Calculated properties

Nb2MoCo (P4/mmm), +1.2% uniaxial strain along [001] by r2SCAN meta-GGA (remark: without LO-TO splitting) -> ω_max(Γ) 246 1/cm
InIr₃ (No. 221) by optB86b-vdW (remark: without LO-TO splitting) -> ω_max(Γ) 201 1/cm
cubic double perovskite strontium aluminum niobate, uniaxial strain ∥ [111]: +1.5% by DFT (PBEsol) (remark: without LO-TO splitting) -> ω_max(Γ) 829 1/cm
CaScAu2Ga2 (P-3m1), at 2 GPa by HSE06 hybrid DFT (remark: without LO-TO splitting) -> ω_max(Γ) 232 1/cm
InLa₂O₆Sc (No. 148), constrained to the La₂AlInO₆ lattice by SevenNet-0+D3(BJ) (machine-learned potential) (remark: without LO-TO splitting) -> ω_max(Γ) 752 1/cm
CrB-type nickel monoboride, sheared by +4.5% between the [100] and [010] axes by HSE06 hybrid DFT (remark: without LO-TO splitting) -> ω_max(Γ) 797 1/cm
PdCu4Sb (F-43m), +1.12% shear strain between [001] and [110] by HSE06 hybrid DFT (remark: without LO-TO splitting) -> ω_max(Γ) 311 1/cm
zinc(II) selenide (ZnSe) by DFT (PBEsol) (remark: without LO-TO splitting) -> ω_max(Γ) 209 1/cm [expt.: highest zone-centre phonon = 205 cm⁻¹ (zinc blende, powder, 300 K, Raman scattering)]
AlAsGa₄N₄ (No. 160) by DFT (PBEsol) (remark: without LO-TO splitting) -> ω_max(Γ) 653 1/cm
FeNi₄ (No. 87) by MEAM (force field) (remark: without LO-TO splitting) -> ω_max(Γ) 281 1/cm
BaOSeZn (No. 186), constrained to the BaZnOS lattice by DFT (PBEsol) (remark: without LO-TO splitting) -> ω_max(Γ) 606 1/cm
Ga2Se2S (Cm) by r²SCAN+D3(BJ) (remark: without LO-TO splitting) -> ω_max(Γ) 355 1/cm
SrAlN (P4/nmm) by HSE06 hybrid DFT (remark: without LO-TO splitting) -> ω_max(Γ) 822 1/cm
titanium cobalt antimonide (TiCoSb) (No. 129) by DFT-LDA (remark: without LO-TO splitting) -> ω_max(Γ) 277 1/cm [expt.: TiCoSb (half-Heusler, F-43m): highest zone-centre phonon = 264 cm⁻¹ (300 K, Raman spectroscopy)]
Ni2B (I4/mcm), -1.2% uniaxial strain along [001] by r2SCAN meta-GGA (remark: without LO-TO splitting) -> ω_max(Γ) 497 1/cm
FeCu4S4 (I-42m), +1% uniaxial strain along [001] by r2SCAN meta-GGA (remark: without LO-TO splitting) -> ω_max(Γ) 368 1/cm
BaS₄SrZr (No. 11), constrained to the BaSrTiS₄ lattice by r2SCAN meta-GGA (remark: without LO-TO splitting) -> ω_max(Γ) 426 1/cm
Al₃BP₃Sb (No. 156) by PET-OMAD-S (machine-learned potential) (remark: without LO-TO splitting) -> ω_max(Γ) 604 1/cm
Mg2PbGeP4 (I-4) by DFT (PBEsol) (remark: without LO-TO splitting) -> ω_max(Γ) 374 1/cm
BrHISc (No. 160) by r²SCAN+D3(BJ) (remark: without LO-TO splitting) -> ω_max(Γ) 929 1/cm
BaCa₂OSb₂Sr (No. 107), ε_biax = -3.6% in the (001) plane by r2SCAN meta-GGA (remark: without LO-TO splitting) -> ω_max(Γ) 327 1/cm
NbNi₂V₃ (No. 42), constrained to the Ta₃NbNi₂ lattice by PET-OMat-S (machine-learned potential) (remark: without LO-TO splitting) -> ω_max(Γ) 303 1/cm
AuInSb₂ (No. 156) by PET-OMAD-S (machine-learned potential) (remark: without LO-TO splitting) -> ω_max(Γ) 170 1/cm
AgCuSc₂Se₄ (No. 8), at p = 1.5 GPa by DFT (PBEsol) (remark: without LO-TO splitting) -> ω_max(Γ) 276 1/cm
Rh4AgLi (Pmmm), +2.4% shear strain between [010] and [001] by HSE06 hybrid DFT (remark: without LO-TO splitting) -> ω_max(Γ) 543 1/cm
Ca₂LaSi₆ (No. 191) by PET-OMat-S (machine-learned potential) (remark: without LO-TO splitting) -> ω_max(Γ) 386 1/cm
Al₃Au₂HfPtTi₂ (No. 38) by SevenNet-0 (machine-learned potential) (remark: without LO-TO splitting) -> ω_max(Γ) 357 1/cm
CsRbI2 (P4/mmm) by PET-MAD-S 1.6+D3(BJ) (machine-learned potential) (remark: without LO-TO splitting) -> ω_max(Γ) 82 1/cm
1T-tantalum(IV) selenide, uniaxial strain ∥ [11-20]: -0.8% by BEEF-vdW (remark: without LO-TO splitting) -> ω_max(Γ) 259 1/cm
MoRu₂V₃ (No. 123) by DFT (PBEsol) (remark: without LO-TO splitting) -> ω_max(Γ) 305 1/cm
Br₆ScSnTl (No. 149), uniaxial strain ∥ [1-100]: -1.5% by DFT (PBEsol) (remark: without LO-TO splitting) -> ω_max(Γ) 229 1/cm
ordered Sr₀.₅Ca₀.₅I₂ (No. 65) by r2SCAN meta-GGA (remark: without LO-TO splitting) -> ω_max(Γ) 172 1/cm